Computed values

When In5AlN4As2 in Cm is calculated with PBEsol (remark: without LO-TO splitting), the highest zone-center phonon frequency is 643 cm-1.
When Ru4Ge3C in R3 (+1.5% strain along [0001], no Poisson relaxation) is calculated with PBE (remark: without LO-TO splitting), the highest zone-center phonon frequency is 574 cm-1.
We ran r²SCAN+D4 on InGa3Se2S2 in P3m1 (remark: without LO-TO splitting) and found that its highest zone-center phonon frequency is 328 cm-1.
When ordered Hf0.5Zr0.5O2 in P-4m2 ((001) biaxial strain, ε = +3%) is calculated with PBEsol (remark: without LO-TO splitting), the highest zone-center phonon frequency is 634 cm-1.
When Mg3B5C in Amm2 is calculated with PET-OMAD-S (machine-learned potential) (remark: without LO-TO splitting), the highest zone-center phonon frequency is 911 cm-1.
When CsSnI2Br perovskite in P4/mmm (-0.75% uniaxial strain along [100]) is calculated with PET-MAD-S 1.6 (machine-learned potential) (remark: without LO-TO splitting), the highest zone-center phonon frequency is 64 cm-1.
When h-ScN is calculated with PBEsol (remark: without LO-TO splitting), the highest zone-center phonon frequency is 503 cm-1. As measured, ScN (Fm-3m) has a highest zone-centre phonon of 340.7 cm⁻¹ (film, spectroscopic ellipsometry).
When Hf2SSe3 in P3m1 (+2% biaxial strain in the (0001) plane, other dimensions held) is calculated with PBE+D3(BJ) (remark: without LO-TO splitting), the highest zone-center phonon frequency is 289 cm-1.
We ran PBE on Mg2PBr in P3m1 (remark: without LO-TO splitting) and found that its highest zone-center phonon frequency is 323 cm-1.
We ran PET-OMat-S (machine-learned potential) on InAg2BiSb2 in R3m (remark: without LO-TO splitting) and found that its highest zone-center phonon frequency is 113 cm-1.
When ordered Zr0.125Hf0.875Si in Cmmm is calculated with PET-OMat-S (machine-learned potential) (remark: without LO-TO splitting), the highest zone-center phonon frequency is 342 cm-1.
When BaCaSn2O6 in Pm is calculated with MACE-MPA-0 (machine-learned potential) (remark: without LO-TO splitting), the highest zone-center phonon frequency is 713 cm-1.
We ran PBE+D3(BJ) on 1T-TiSe2 (remark: without LO-TO splitting) and found that its highest zone-center phonon frequency is 313 cm-1.
We ran PBE on α-quartz SiO2 in P3221 (uniaxial strain ε = +3% along [1-100]) (remark: without LO-TO splitting) and found that its highest zone-center phonon frequency is 1132 cm-1. In the lab, unstrained SiO2 (P3221) shows a highest zone-centre phonon of 1157 cm⁻¹ (1.5 K, infrared reflectivity fit).
When rock-salt TiC is calculated with GFN1-xTB (tight binding) (remark: without LO-TO splitting), the highest zone-center phonon frequency is 379 cm-1.
When Ge2AlTaO6 in P4/mmm is calculated with MACE-MPA-0 (machine-learned potential) (remark: without LO-TO splitting), the highest zone-center phonon frequency is 753 cm-1.
We ran PET-OMat-S (machine-learned potential) on LiScCoH5 in P4/nmm (+3% equibiaxial strain in (001), other strain components zero) (remark: without LO-TO splitting) and found that its highest zone-center phonon frequency is 1736 cm-1.
We ran MACE-MPA-0 (machine-learned potential) on In6AlGaS8 in Amm2 (remark: without LO-TO splitting) and found that its highest zone-center phonon frequency is 407 cm-1.
We ran PBE+D3(BJ) on Bi2Te3 in R-3m ((0001) biaxial strain, ε = +1.2%) (remark: without LO-TO splitting) and found that its highest zone-center phonon frequency is 137 cm-1. Measurements on unstrained Bi2Te3 (R-3m) find a highest zone-centre phonon of 132.1 cm⁻¹ (Raman).
We ran PBEsol on RbKSe3 in Cmc21 (remark: without LO-TO splitting) and found that its highest zone-center phonon frequency is 239 cm-1.
When YAlO3 in I4/mcm is calculated with SevenNet-l3i5 (machine-learned potential) (remark: without LO-TO splitting), the highest zone-center phonon frequency is 744 cm-1.
We ran PBE on Pb2SSe in R-3m (at 4.5 GPa) (remark: without LO-TO splitting) and found that its highest zone-center phonon frequency is 200 cm-1.
We ran MACE-MPA-0 (machine-learned potential) on Hg2AsCl in R3m (remark: without LO-TO splitting) and found that its highest zone-center phonon frequency is 186 cm-1.
We ran SevenNet-0 (machine-learned potential) on CaLi5 in P6/mmm (remark: without LO-TO splitting) and found that its highest zone-center phonon frequency is 314 cm-1.
We ran PBE on phenacite-type Ge3N4 ((0001) biaxial strain, ε = +3%) (remark: without LO-TO splitting) and found that its highest zone-center phonon frequency is 812 cm-1. Experiment gives unstrained Ge3N4 (Fd-3m) a highest zone-centre phonon of 856 cm⁻¹ (powder, Raman spectroscopy).
We ran LDA on AuInBr4 in C2/m (remark: without LO-TO splitting) and found that its highest zone-center phonon frequency is 197 cm-1.
When CuBiSCl2 in Cmcm (-3% strain along [010], no Poisson relaxation) is calculated with PBE (remark: without LO-TO splitting), the highest zone-center phonon frequency is 318 cm-1.
When Mg2ZnO3 in P-3m1 is calculated with PBE+D3 (remark: doubtful; without LO-TO splitting), the highest zone-center phonon frequency is 611 cm-1.
When Zn3Bi2 in Pn-3m is calculated with SevenNet-0 (machine-learned potential) (remark: without LO-TO splitting), the highest zone-center phonon frequency is 125 cm-1.
When Sc2GaN3 in I4/mmm is calculated with PBEsol (remark: without LO-TO splitting), the highest zone-center phonon frequency is 647 cm-1.
When β-InSe in P63/mmc (at 1 GPa) is calculated with MACE-MPA-0+D3(BJ) (machine-learned potential) (remark: without LO-TO splitting), the highest zone-center phonon frequency is 227 cm-1. Experimentally, InSe (P63/mmc) at ambient pressure has a highest zone-centre phonon of 226.7 cm⁻¹ (single crystal, Raman).
We ran SevenNet-0+D3(BJ) (machine-learned potential) on wurtzite CdSe in P63mc (+0.75% biaxial strain in the (0001) plane) (remark: without LO-TO splitting) and found that its highest zone-center phonon frequency is 179 cm-1.